Simulation summary

Crystal, Space group, System, experimental value, Functional, Remark, Result
WMoSe6, Cmmm, -, -, PET-OMAD-S (machine-learned potential), without LO-TO splitting, highest optical phonon frequency at Γ 294 cm-1
vacancy-ordered double perovskite cesium tin(IV) iodide, -, "ε = -2.25% along [111], all other strain components zero", -, PBE, -, "elastic strain energy 1.140 meV/atom; uniaxial stress (+ tensile, − compressive) -0.337 GPa"
FeB (iron monoboride), Pnma, ferromagnetic configuration, "FeB (orthorhombic, Pnma): formation enthalpy -71.1 kJ/mol (298.15 K)", PBEsol, -, formation energy per atom -0.45 eV/atom
Ga4PAs3, Amm2, same cell size and shape as In4PAs3, "Ga4PAs3 (alloy, F-43m): band gap 1.72 eV (film, photoluminescence)", PBE, -, calculated VBM–CBM gap 0.00 eV
In4TeSe2S, -, 2D slab, -, WC, -, electron effective mass m* 0.19 m₀
Cs2Pb2Cl3Br3, Cm, "(100) biaxial strain, ε = -1.6%", -, LDA, -, a 8.230 angstrom; unit cell dimension b 7.824 angstrom; lattice parameter c 11.15 angstrom; volumetric mass density 4.749 g/cm3; average nearest-neighbor distance 2.968 angstrom; d_min(Cl–first shell) 2.726 angstrom
SiGe5N8, I-4, -, -, r2SCAN, -, electron effective mass m* 0.24 m₀
AcN (actinium nitride), P6_3mc, -, -, PBEsol, -, D(E) averaged from about 0.2 eV below to about 0.2 eV above E_F 0.075 states/eV per atom
PtTe2 (platinum ditelluride), P-3m1, -, -, rev-vdW-DF2, -, D(E) averaged from about 0.2 eV below to about 0.2 eV above E_F 0.438 states/eV per atom; ⟨v_F⟩ 5.624 10⁵ m/s
NaAlSi, P4/nmm, -, -, PET-MAD-S 1.6 (machine-learned potential), without LO-TO splitting, highest optical phonon frequency at Γ 400 cm-1
Sc2InN3, P-3m1, "(10-10) biaxial strain, ε = +2%", -, r2SCAN+D3(BJ), -, calculated min. direct gap 1.771 eV
PbSbS2Br, C2/m, +1% uniaxial deformation along [100], -, SevenNet-l3i5 (machine-learned potential), -, "elastic strain energy 0.262 meV/atom; uniaxial stress (+ tensile, − compressive) 0.286 GPa"